DFT results

* MnSmB4 in Cmmm, orthorhombic: r²SCAN atomic volume 10.2 A^3/atom [measured: MnSmB4 (Pbam): volume = 10.02 Å³/atom (diffraction)]
* LuS2 in P21/c, monoclinic: r²SCAN atomic volume 19.1 A^3/atom
* TiNF in P4/nmm, tetragonal: r2SCAN+rVV10 atomic volume 11.4 A^3/atom
* InNiCs2O4 in Cmc21, orthorhombic: r2SCAN+U atomic volume 20.7 A^3/atom
* PdTi4 in I4/mmm, tetragonal: r²SCAN atomic volume 16.5 A^3/atom
* ZnLaSbO in P4/nmm, tetragonal: r2SCAN+rVV10 atomic volume 21.1 A^3/atom
* Ga3In2O6N in Imm2, orthorhombic: r²SCAN atomic volume 12.8 A^3/atom
* PdAl2Te4 in I4/m: HSE06+D3 atomic volume 26.9 A^3/atom